Within GGA-PBEsol, Ga5AlAs5Bi in P3m1 (remark: without LO-TO splitting) is found to have an ω_max(Γ) of 355 cm-1.

Within HSE03, rock-salt PbSe in Fm-3m is found to have a calculated direct band gap of 0.701 eV. As measured, it has a smallest direct gap of 0.29 eV (rocksalt, 300 K, direct).

Within GLLB-SC, SnCdO₂ in Aem2 is found to have an electron effective mass of 0.98 m_e.

Within GGA-PBE, cubic barium zirconate (ε_[111] = -1%, uniaxial) (remark: doubtful) is found to have a static k value of 64. As measured, unstrained BaZrO3 (cubic perovskite, Pm-3m) has a static permittivity of 40 (ceramic, 10 K, dielectric spectroscopy).

ZnAl in R3̄m was studied in PET-OMAD-S (machine-learned potential), where its lowest Γ-point phonon frequency excluding acoustic modes (imaginary reported as negative) equals 132.1 cm-1.

Within GGA-PBEsol, orthorhombic ruthenium diboride is found to have a longest B–neighbour distance in the first coordination sphere of 1.872 Å.

Within SevenNet-0+D3(BJ) (machine-learned potential), InGaS2 in R3m (remark: without LO-TO splitting) is found to have an ω_max(Γ) of 318 cm-1.

Mg₃SnO in Pm3̄m was studied in GGA-PBEsol, where its G_VRH equals 49.79 GPa, its Young's modulus (Voigt–Reuss–Hill average) equals 122.3 GPa, its C11 equals 134.4 GPa, its C12 equals 45.42 GPa and its C44 equals 53.66 GPa.

Within optB86b-vdW, ordered Ge₀.₅Si₀.₅O₂ in P1 (ordered, space group P1, 25% unlike pairs) (remark: doubtful: it includes the strain energy of another functional's geometry) is found to have a ΔE relative to the C2 ordered structure (75% unlike pairs) of -20.32 meV per atom.

Within rev-vdW-DF2, MnNbS₄ in Amm2 ((100) biaxial strain, ε∥ = +2.4%, ε⊥ = 0) is found to have a calculated bandgap energy of 0.0 eV.

K₂Hg₃Ge₂S₈ in C2 was studied in GGA-PBEsol, where its atomic volume equals 26 Å³/atom. In the lab, it shows a volume of 25.76 Å³/atom (293 K, diffraction).

VTaO₄ in P4̄m2 was studied in GGA-PBEsol, where its density ρ equals 8.365 g/cm^3, its mean nearest-neighbour (NN) spacing equals 1.980 Å, its a-axis length equals 3.424 Å, its c equals 5.010 Å and its mean distance d_avg of the 4 nearest atoms from the V site equals 1.995 Å.

InGaS3 in C2/m (+2% biaxial strain in the (100) plane) was studied in PBE0@PBE, where its calculated direct band gap equals 2.134 eV. In the lab, unstrained InGaS3 (P61) shows a band gap of 2.73 eV (imaging spectroscopic ellipsometry).

Within PBE+U, KLuCo2F8 in I422 is found to have an atomic volume of 14 Å³/atom.

Within r2SCAN+rVV10, SnSi₃C₂Ge₂ in P3m1 (remark: doubtful: it includes the strain energy of another functional's geometry) is found to have a formation energy from the elements of 0.2 eV/atom.

Within PBEsol+D3(BJ), In₂GaAlO₆ in P6̄m2 is found to have a hole conductivity effective mass (directional harmonic mean) of 1.822 m_e.

SnSiO4 in C2221 (+2% biaxial strain in the (001) plane) was studied in WC, where its calculated bandgap energy equals 3.1 eV.

Within GGA-PBE, InLiO in P4/mmm is found to have an a-axis length of 3.031 Å, a c of 4.528 Å, a density ρ of 5.500 g/cm^3 and a mean nearest-neighbour (NN) spacing of 2.183 Å.

Within WC, bismuth scandate in R3c is found to have an atomic volume of 13 Å³/atom. In the lab, BiScO3 (C2) shows a volume of 13.73 Å³/atom (diffraction).

TiMnSi₂ in P2₁ (ε_[001] = -0.5%, uniaxial) was studied in GGA-PBEsol, where its longest Mn–neighbour distance in the first coordination sphere equals 2.261 Å and its ⟨ε⊥⟩ equals 0.155 %.

Within GGA-PBEsol, TiReFeIr in P4mm (remark: doubtful: it includes the strain energy of another functional's geometry) is found to have a formation energy from the elements of -0.1 eV/atom.

Within GGA-PBE, ErNi9Al2 in P4/mmm is found to have an atomic volume of 12 Å³/atom.

Pd2Co3 in R-3m was studied in MEAM (force field), where its lowest Γ-point phonon frequency excluding acoustic modes (imaginary reported as negative) equals 91.97 cm-1.

W7Mo in C2/m was studied in GGA-PBE, where its smallest first-neighbour distance of tungsten equals 2.752 Å and its longest W–neighbour distance in the first coordination sphere equals 2.756 Å.